First-principles data

Q: What does PBEsol give for a (11-20)-oriented Cd5 S3 Se1 Te1 surface (R3m) (film 8.5 angstroms in thickness)?
A: The surface energy σ is 0.31 J m⁻².

Q: What does PET-OMat-S (machine-learned potential) give for hexagonal perovskite caesium magnesium chloride?
A: The volume per atom is 30.2 Å³/atom.

Task: estimate the SCAN result for As_O in rutile germanium(IV) oxide (P42/mnm) (1 of 16 replaced) (remark: doubtful).
Answer: calculated largest energy gap near the Fermi level 0.854 eV
Experimentally, undoped GeO2 (rutile, P42/mnm) has a band gap of 4.68 eV.

Q: What does PBEsol give for the (100) surface of In2NP (Pmn21) (7.6 Å film)?
A: The calculated smallest valence-to-conduction band gap at the same k-point is 0.917 eV.

Q: What does HSE06@PBE give for a 2D sheet of S1 Se3 W2 (Cm) (2 layers thick) (remark: doubtful)?
A: The ionization potential is 5.15 eV.

Q: What does PBEsol+D3(BJ) give for As_Se in S3 Se1 Sn2 (P3m1) (1 of 4 replaced) (remark: doubtful: it includes the strain energy of another functional's geometry)?
A: The substitution energy E_sub is 1.57 eV.

Q: What does PBEsol give for As_Ge (site 2 of 6) in Ge3 Si2 (P1) (1 of 18 replaced) (remark: doubtful)?
A: The substitution energy E_sub is 0.50 eV.

Q: What does PBEsol give for a neutral Al-on-Cu antisite in CuAl2 (Cmmm) (36-atom cell)?
A: The average DOS within approximately ±0.4 eV of the Fermi level is 0.346 states/eV per atom.

Q: What does PBE give for the (10-10) surface of InGa5P3As3 (P31m) (18.1 Å film)?
A: The calculated smallest valence-to-conduction band gap at the same k-point is 0.928 eV.

Task: estimate the PBEsol result for B1 Pd3 (Pnma).
Answer: a-axis length 5.456 Å, unit-cell parameter b 7.541 Å, c 4.827 Å, theoretical density 11.04 g/cm3, mean nearest-neighbour distance 2.149 Å and separation of the closest pair of atoms 2.141 Å
In experiments on it, a = 5.464, b = 7.563, c = 4.851 Å (polycrystal, 293 K, Guinier powder X-ray diffraction, on the paper's own axes) and the density is 10.925 g/cm³ (X-ray).

Q: What does r2SCAN+D3(BJ)-ATM give for a neutral Ga vacancy in AlGaN2 (P-4m2) (32-atom cell) (remark: doubtful: the cell, or its vacuum, may be too small for this result)?
A: The calculated largest energy gap near the Fermi level is 1.472 eV and the calculated HOMO-LUMO energy gap ΔEHL is 0.552 eV.

Task: estimate the r2SCAN+D3(BJ) result for a (11-20)-oriented As2 Ga3 P1 surface (P3m1) (film 3.9 angstroms in thickness).
Answer: ionization potential 5.60 eV

Task: estimate the LDA result for Ta3Cr2NbC6 (Pmm2) (remark: doubtful: it includes the strain energy of another functional's geometry).
Answer: energy of mixing ΔE_mix (reference states: Ta5NbC6 and Cr5NbC6, both in space group Pmmm) 47.25 meV atom⁻¹

Q: What does PBE give for a (100)-oriented Pd1 Si2 Ti1 surface (P21/m) (film 9.7 angstroms in thickness)?
A: The average DOS within approximately ±0.2 eV of the Fermi level is 0.507 states/eV per atom.

Task: estimate the PET-MAD-S 1.6+D3(BJ) (machine-learned potential) result for S substituting for Se in BiSb3SeTe5 (Cm) (1 in 4).
Answer: substitution energy E_sub 0.03 eV

Q: What does r²SCAN give for As_Ge in C3 Ge1 Si4 (P-43m) (1 of 4 replaced)?
A: The a-axis length is 4.650 Å, the ⟨dNN⟩ (dopant site, 4-fold coordination) is 2.239 Å and the volume change per atom is -0.633 %.